First-principles data

With r²SCAN+D4, we obtain for NbO<sub>2</sub>Cl (space group P4/nmm, No. 129) a volume of 20 Å³ per atom.

Calculations on Th<sub>2</sub>Zn<sub>4</sub>Sb<sub>3</sub>N<sub>2</sub> (space group I4/mmm, No. 139) with r²SCAN yield a volume of 21 Å³ per atom.

Calculations on Te<sub>2</sub>O<sub>3</sub>F<sub>2</sub> (space group P-1, No. 2) with r²SCAN+rVV10 yield a volume of 14 Å³ per atom.

When RuSb (Pnma) is measured, the volume is 18.15 Å³/atom (diffraction). Calculations on RuSb (space group Pnma) with r²SCAN yield a volume of 18 Å³ per atom.

Calculations on ScNiGa<sub>4</sub> (space group Cmcm, No. 63) with r²SCAN yield a volume of 16 Å³ per atom.

With r²SCAN, we obtain for CsK<sub>5</sub>(IO<sub>3</sub>)<sub>6</sub> (space group P1, No. 1) (spin-restricted) a volume of 18 Å³ per atom.

With HSE06+D3, we obtain for PdP2 (space group C2/c) a volume of 16 Å³ per atom.

In the lab, PbI2 (R-3m) shows a volume of 41.84 Å³/atom (diffraction). With r²SCAN+rVV10, we obtain for 12R-PbI2 (space group R-3m) a volume of 42 Å³ per atom.

Calculations on CrTi<sub>6</sub>S<sub>8</sub> (space group Pm, No. 6) with r²SCAN yield a volume of 16 Å³ per atom.

With r²SCAN, we obtain for Ni2ZnGe (space group P21) a volume of 12 Å³ per atom.

Experiment gives CdCO3 (R-3c) a volume of 11.39 Å³/atom (diffraction). Calculations on otavite (CdCO<sub>3</sub>) (space group R-3c, No. 167) with r²SCAN yield a volume of 11 Å³ per atom.

With r²SCAN+rVV10, we obtain for Th<sub>3</sub>Si<sub>5</sub> (space group P-62m, No. 189) a volume of 22 Å³ per atom.

Measurements on La2GeI2 (R-3m) find a volume of 37.51 Å³/atom (diffraction). Calculations on La<sub>2</sub>GeI<sub>2</sub> (space group R-3m, No. 166) with rev-vdW-DF2 yield a volume of 37 Å³ per atom.

With r²SCAN+rVV10, we obtain for AuAlI<sub>4</sub> (space group I-4, No. 82) a volume of 37 Å³ per atom.

In experiments on CsPbBr3 (Pm-3m), the volume is 40.45 Å³/atom (diffraction). With r²SCAN+rVV10, we obtain for cubic perovskite CsPbBr<sub>3</sub> a volume of 41 Å³ per atom.

With r²SCAN+rVV10, we obtain for CaThIr (space group Pnma, No. 62) a volume of 26 Å³ per atom.

With HSE06+D3, we obtain for Zn<sub>2</sub>HfTiN<sub>4</sub> (space group Pmc2<sub>1</sub>, No. 26) a volume of 11 Å³ per atom.

With r²SCAN+rVV10, we obtain for BaPb(OH)<sub>4</sub> (space group P2, No. 3) a volume of 13 Å³ per atom.

Experimentally, CsSnCl3 (Pm-3m) has a volume of 33.35 Å³/atom (diffraction). With r²SCAN+rVV10, we obtain for CsSnCl3 (space group Pnma) a volume of 33 Å³ per atom.

Calculations on W<sub>4</sub>MoC<sub>5</sub> (space group C2, No. 5) with r²SCAN yield a volume of 10 Å³ per atom.

Experimentally, Mg4Nb2O9 (P-3c1) has a volume of 10.79 Å³/atom (diffraction). With r²SCAN, we obtain for corundum-type Mg<sub>4</sub>Nb<sub>2</sub>O<sub>9</sub> a volume of 11 Å³ per atom.

Calculations on CaLaCuSi<sub>2</sub> (space group Cmcm, No. 63) with r²SCAN yield a volume of 22 Å³ per atom.

Measurements on PbZrO3 (Pbam) find a volume of 14.27 Å³/atom (100 K, diffraction). Calculations on cubic PbZrO<sub>3</sub> with r²SCAN+rVV10 yield a volume of 14 Å³ per atom.

With r²SCAN, we obtain for AcPtGa (space group P-62m, No. 189) a volume of 24 Å³ per atom.